DFT results

When cubic potassium vanadium telluride (K3VTe4) [I-43m, No. 217] is calculated with HSE06, the V/N is 39 Å³/atom.

We ran SevenNet-l3i5 (machine-learned potential) on ScAu6Zn [P4/mmm] and found that its V/N is 18 Å³/atom.

When monoclinic C10H4Cl2N4S4 [P2_1/c, No. 14] is calculated with HSE06+D3, the V/N is 15 Å³/atom. In experiments on it, the volume is 14.43 Å³/atom (293 K, diffraction).

We ran LDA+U+SOC on Na2UO4 [I4/mmm] and found that its V/N is 15 Å³/atom. Experimentally, Na2UO4 (Pccn) has a volume of 14.49 Å³/atom (diffraction).

When monoclinic intermetallic TiAlMo12 [P2/m, No. 10] is calculated with r2SCAN, the V/N is 16 Å³/atom.

We ran PBEsol on orthorhombic ordered Sn0.2Si0.8 [Imm2, No. 44] and found that its V/N is 23 Å³/atom.

When cubic intermetallic MgPt4Ag [F-43m, No. 216] is calculated with PBEsol+U, the V/N is 17 Å³/atom.

When hexagonal titanium lead antimonide (Ti4PbSb) [P-6m2, No. 187] is calculated with mBEEF, the V/N is 18 Å³/atom.

We ran PBEsol on rhombohedral zirconium niobium molybdenum carbide (ZrNb2MoC4) [R-3m, No. 166] and found that its V/N is 11 Å³/atom.

When Ti3NbCN3 [Amm2] is calculated with r2SCAN, the V/N is 10 Å³/atom.

We ran r²SCAN+rVV10 on HfSnPtS6 [P-31m] and found that its V/N is 22 Å³/atom.

We ran r2SCAN on C15b SnCu4Mg (-2.25% uniaxial strain along [001]) and found that its V/N is 14 Å³/atom.

When Y4GaScN6 [C2/m] is calculated with HSE06, the V/N is 13 Å³/atom.

We ran r²SCAN+D3(BJ) on trigonal Ga6TeSe2S3 [P3m1, No. 156] (+1% uniaxial strain along [1-100]) and found that its V/N is 24 Å³/atom.

When fcc Al is calculated with PBEsol, the V/N is 16 Å³/atom. In the lab, Al (Fm-3m) shows a volume of 16.41 Å³/atom (diffraction).

When tetragonal CoSr2SbO6 [I4/m, No. 87] is calculated with PBEsol (remark: not the ground state), the V/N is 12 Å³/atom.

When cubic perovskite PbCsCl3 (+1% uniaxial strain along [110]) is calculated with LDA, the V/N is 33 Å³/atom. In experiments on unstrained PbCsCl3 (Pm-3m), the volume is 35.22 Å³/atom (diffraction).

When tetragonal intermetallic La2Cu3AlSn4 [P-4m2, No. 115] is calculated with PBEsol, the V/N is 21 Å³/atom.

When rhombohedral tantalum titanium carbide (Ta4TiC5) [R-3m, No. 166] is calculated with r2SCAN, the V/N is 11 Å³/atom.

When tetragonal intermetallic Y2NiGa [P4/mmm, No. 123] is calculated with MACE-MPA-0 (machine-learned potential), the V/N is 21 Å³/atom.

We ran PBEsol on orthorhombic rubidium thallium arsenide (Rb2TlAs) [Amm2, No. 38] and found that its V/N is 39 Å³/atom.

When tetragonal intermetallic LaPd2Zn2 [I4/mmm, No. 139] is calculated with MACE-MPA-0 (machine-learned potential), the V/N is 20 Å³/atom.

We ran PBEsol on trigonal CGe13Si2 [P3m1, No. 156] and found that its V/N is 21 Å³/atom.

When tetragonal intermetallic V3Ta5 [P4/mmm, No. 123] is calculated with PET-OMat-S (machine-learned potential), the V/N is 17 Å³/atom.

We ran r²SCAN+D3(BJ) on C2N2Se [Pbca] and found that its V/N is 18 Å³/atom. In the lab, it shows a volume of 20.38 Å³/atom (diffraction).

We ran r2SCAN on triclinic intermetallic ReWCr10 [P-1, No. 2] and found that its V/N is 12 Å³/atom.

We ran PBEsol+SOC on RbUO3Cl [P21/m] (+2% uniaxial strain along [100]) and found that its V/N is 21 Å³/atom. Measurements on unstrained RbUO3Cl (P21/m) find a volume of 20.88 Å³/atom (296 K, diffraction).

When orthorhombic intermetallic MgCoSn2 [Cmcm, No. 63] is calculated with LDA, the V/N is 18 Å³/atom.

We ran PET-OMAD-S+D3(BJ) (machine-learned potential) on triclinic C5H4N2O3S2 [P-1, No. 2] (-3.6% biaxial strain in the (001) plane) and found that its V/N is 10 Å³/atom. As measured, unstrained C5H4N2O3S2 (P-1) has a volume of 11.38 Å³/atom (293 K, diffraction).

We ran PET-OMAD-S (machine-learned potential) on orthorhombic copper indium aluminum selenide (Cu2InAlSe4) [Aem2, No. 39] and found that its V/N is 23 Å³/atom.

We ran PBEsol on orthorhombic Ge2Si11C [Imm2, No. 44] and found that its V/N is 19 Å³/atom.

We ran PBEsol on orthorhombic silver lead selenide (Ag2PbSe3) [Cmc2_1, No. 36] and found that its V/N is 28 Å³/atom.